Crystal, Symmetry, System, experimental value, Method, Calculated smallest direct gap [eV]
cubic SrTiO3, Pm-3m, +0.75% biaxial strain in the (001) plane, "unstrained SrTiO3 (cubic perovskite, Pm-3m): smallest direct gap 3.77 eV (single crystal, 300 K, spectroscopic ellipsometry)", GW (G0W0@PBE), 3.626
Al2PAs, P-4m2, -, -, HSE06@PBE, 2.110
Al5InN6, P31m, "+3% (0001) biaxial strain, out-of-plane dimension fixed", -, HSE06, 3.655
Cs2AgSbCl6 double perovskite, Fm-3m, +1.5% biaxial strain in the (001) plane, -, r2SCAN, 2.610